Computed values

[DFT-HSE06] Zr3TiO4S4 (#99): energy of formation = -2.5 eV/atom
[DFT-HSE06] monoclinic AlNbO4 (C2/m): energy of formation = -3.0 eV/atom
[DFT-r2SCAN] RuCu7H6 (#225): energy of formation = 0.1 eV/atom
[DFT-r2SCAN] orthorhombic platinum silicide (#62): energy of formation = -0.7 eV/atom; vs expt.: formation enthalpy -120 kJ/mol (298.15 K)
[r2SCAN+rVV10] Ag3PSe4 (Cm), no spin: energy of formation = -0.1 eV/atom
[DFT-r2SCAN] WMo2Tc (#225): energy of formation = 0.1 eV/atom
[r2SCAN+U] CoMnO2 (#122): energy of formation = -1.6 eV/atom
[r2SCAN+U] Na2V3O7 (#163): energy of formation = -2.4 eV/atom
[DFT-r2SCAN] BONH2 (#1): energy of formation = -1.2 eV/atom
[DFT-r2SCAN] Li2Pt (P6/mmm): energy of formation = -0.6 eV/atom
[DFT-r2SCAN] scandium zirconate (#146): energy of formation = -3.8 eV/atom
[rev-vdW-DF2] Mg3B2O2 (R-3m): energy of formation = -1.7 eV/atom
[r2SCAN+U] TlY2Cu3O6 (#12): energy of formation = -2.0 eV/atom
[DFT-HSE06] MgAl2GeN4 (Pmn21): energy of formation = -1.1 eV/atom
[r2SCAN+rVV10] Ag2Mg5Cd3I18 (#1): energy of formation = -0.9 eV/atom
[DFT-r2SCAN] inverse spinel Mg2SnO4 (Imma): energy of formation = -2.5 eV/atom
[DFT-HSE06] Al2Si2O7 (#2): energy of formation = -3.0 eV/atom; vs expt.: Al2Si2O7 (phase not stated): formation enthalpy -767.5 kcal/mol (298 K)
[r2SCAN+rVV10] GeSbSe (P-3m1): energy of formation = -0.1 eV/atom
[r2SCAN+rVV10] MgAl14O18(NO3)2(OH)6 (#148): energy of formation = -2.5 eV/atom
[DFT-HSE06] Ag2ZnSnTe4 (I-4): energy of formation = -0.3 eV/atom
[DFT-r2SCAN] Y3Th6N8 (P-31m): energy of formation = -1.6 eV/atom
[DFT-r2SCAN] Zn2TaN3 (#44): energy of formation = -0.7 eV/atom
[r2SCAN+rVV10] beta-germanium disulfide (#14): energy of formation = -0.4 eV/atom; vs expt.: formation enthalpy -125 kJ/mol, or -0.431 eV per atom (at 298 K, by fluorine bomb calorimetry)
[DFT-r2SCAN] Sr4Bi2O (#139): energy of formation = -1.7 eV/atom